Computed values

W3MoS8 in P-6m2 (-1.2% biaxial strain in the (0001) plane) was studied in PBE+D3(BJ), where its electron effective mass m* equals 0.51 m_e.

An ultrathin sheet of platinum disulfide (PtS₂) was studied in DFT (LDA), where its EA equals 4.8 eV.

CuPt-ordered AlGaAs2 in R3m was studied in SevenNet-0+D3(BJ) (machine-learned potential), where its volume per atom equals 23 Å³ per atom.

Within DFT-PBEsol, tetragonal YIn₄N₅ in I4/m (on the lattice of YSc4N5) is found to have a mh* (harmonic average over directions) of 0.529 m_e.

Within DFT-r2SCAN, orthorhombic Ni₂SiAs in Pmn2₁ (remark: doubtful: it relaxed to a cell whose proportions differ from the given one's by over 8%) is found to have an E_form of -0.3 eV per atom.

Within DFT-PBEsol, Sr3GaN3 in P63/m is found to have a cell length a of 7.518 angstrom, a length of lattice vector c of 5.371 angstrom, a volumetric mass density of 4.732 g/cm³ and a ⟨dNN⟩ of 2.176 angstrom. Measurements on Sr3GaN3 (P63/m) find a = 7.584, c = 5.41 Å (235 K, X-ray diffraction) and a density of 4.616 g/cm³ (hexagonal, 235 K, X-ray density).

monoclinic ZrSiC₂ in Cm (-2% uniaxial strain along [001]) was studied in PET-MAD-S 1.6 (machine-learned potential), where its strain energy per atom equals 5.473 meV/atom and its uniaxial stress (tension positive) equals -7.030 GPa.

Within DFT-PBEsol, tetragonal Sr₂NbTiO₆ in P4/mmm is found to have a volume per atom of 12 Å³ per atom.